Computed values

* SnGe in Pmma, at 2 GPa: WC calculated E_gap 0.00 eV
* ordered Sn₀.₅Si₀.₅O₂ in Cmmm: DD-r2SCANH calculated E_gap 5.36 eV
* CuCl₃ in C2/m, -3.6% [001] uniaxial strain, lateral dimensions fixed: HISS calculated E_gap 1.94 eV
* FeMgO₄ in Pnc2: revTPSS calculated E_gap 0.00 eV
* B₃N₂P in I4̄m2, under an applied pressure of 12 GPa: HSE calculated E_gap 2.29 eV
* VCs₃O₂S₂ in Imm2: PBE0-1/3 calculated E_gap 4.75 eV
* ordered Au₂Te₀.₅Se₂.₅ in I4/m, in the unit cell of Ag₄TeSe₅: HSE calculated E_gap 0.00 eV
* Sc₃Sb₂Se in Immm: HSEsol calculated E_gap 0.00 eV
* GaAlB2N4 in R3m, at 10 GPa: M11-L calculated E_gap 3.45 eV
* Sn₂Ba in P3̄m1: r²SCAN calculated E_gap 0.00 eV
* ordered In₀.₂Ga₀.₄Al₀.₄As in Cm: HSE calculated E_gap 1.56 eV
* tetradymite-type Sb₂SeTe₂, [11̄00]–[0001] shear strain: +6.75%: GW (G0W0@HSE06) calculated E_gap 0.35 eV [measured: unstrained Sb2SeTe2 (R-3m): band gap 0.34 eV (296 K, optical transmission)]